Calculated properties

lead metagermanate (PbGeO<sub>3</sub>) in R-3, No. 148; r2SCAN+rVV10; average volume per atom: 15.0 Å3/atom [experiment: PbGeO3 (P2/c): volume = 15.95 Å³/atom (diffraction)]
BaZn<sub>2</sub>Sb<sub>2</sub> in P-3m1, No. 164; DFT (r2SCAN); average volume per atom: 29.1 Å3/atom
Cl2O in Imm2; rev-vdW-DF2; average volume per atom: 23.8 Å3/atom
LiFe<sub>3</sub>AlSi<sub>3</sub>N<sub>8</sub> in P-4, No. 81; DFT (r2SCAN); average volume per atom: 10.3 Å3/atom
Ba3MgTiWO9 in P63mc; hybrid DFT (HSE06); average volume per atom: 13.7 Å3/atom
GeSiHI in P3m1, No. 156; r2SCAN+rVV10; average volume per atom: 24.1 Å3/atom
Sr<sub>3</sub>LaO<sub>4</sub> in P4/nmm, No. 129; DFT (r2SCAN); average volume per atom: 17.1 Å3/atom
ordered Cd<sub>0.5</sub>Zn<sub>0.5</sub>Sb<sub>2</sub> in F222, No. 22; r2SCAN+rVV10; average volume per atom: 29.3 Å3/atom
ScVC2 in P63/mmc; DFT (r2SCAN); average volume per atom: 10.6 Å3/atom
RbTlCu<sub>2</sub>Ge<sub>2</sub>S<sub>6</sub> in P4cc, No. 103; hybrid DFT (HSE06); average volume per atom: 26.0 Å3/atom
Cu9Cd3SnSb3S13 in P1; hybrid DFT (HSE06); average volume per atom: 20.9 Å3/atom
Zr<sub>3</sub>NbN<sub>4</sub> in Pm-3m, No. 221; DFT (r2SCAN); average volume per atom: 11.7 Å3/atom
Pb2LuTaO6 in R3; hybrid DFT (HSE06); average volume per atom: 14.5 Å3/atom
platinum dioxide (PtO<sub>2</sub>) in Pbcn, No. 60; DFT (r2SCAN); average volume per atom: 10.7 Å3/atom
zinc silicate phase III; r2SCAN+rVV10; average volume per atom: 12.2 Å3/atom [experiment: Zn2SiO4 (R-3): volume = 12.42 Å³/atom (diffraction)]
Mn<sub>5</sub>Fe<sub>3</sub>Si<sub>16</sub> in Cm, No. 8; DFT (r2SCAN); average volume per atom: 12.7 Å3/atom
IrSi<sub>3</sub>As<sub>3</sub> in Cm, No. 8; DFT (r2SCAN); average volume per atom: 18.5 Å3/atom
Sr<sub>2</sub>AgZn<sub>2</sub>V<sub>3</sub>O<sub>12</sub> in I4<sub>1</sub>/acd, No. 142; DFT (r2SCAN); average volume per atom: 12.8 Å3/atom
Ti3W in P21/m; DFT (r2SCAN); average volume per atom: 16.8 Å3/atom
Pd<sub>3</sub>S in R32, No. 155; DFT (r2SCAN); average volume per atom: 17.1 Å3/atom
Na2BiTiNb3O4F16 in P1; r2SCANh; average volume per atom: 15.4 Å3/atom
LiThAgAs<sub>2</sub> in P3m1, No. 156; HSEsol; average volume per atom: 21.8 Å3/atom
TlCuZn2As2S6 in I222; DFT (r2SCAN); average volume per atom: 22.0 Å3/atom
BaIn4Te7 in P4/mbm; r2SCAN+rVV10; average volume per atom: 32.6 Å3/atom
SrCu4Zn2 in Pnma; DFT (r2SCAN); average volume per atom: 15.7 Å3/atom
Y2AgInTe4 in R3m; r2SCAN+rVV10; average volume per atom: 32.4 Å3/atom
Fe2Co in I4/mmm; DFT (r2SCAN); average volume per atom: 11.5 Å3/atom
Fe2NiH in P-3m1; DFT (r2SCAN); average volume per atom: 9.1 Å3/atom
AuBSe<sub>2</sub> in I-42d, No. 122; r2SCAN+rVV10; average volume per atom: 18.7 Å3/atom
hexagonal diamond silicon; DFT (r2SCAN); average volume per atom: 20.2 Å3/atom [experiment: Si (Fd-3m): volume = 20.02 Å³/atom (300 K, diffraction)]
AgMg<sub>2</sub>AlSe<sub>4</sub> in I-42m, No. 121; r2SCAN+rVV10; average volume per atom: 25.2 Å3/atom
SrNi3As3 in Pm-3n; DFT (r2SCAN); average volume per atom: 19.1 Å3/atom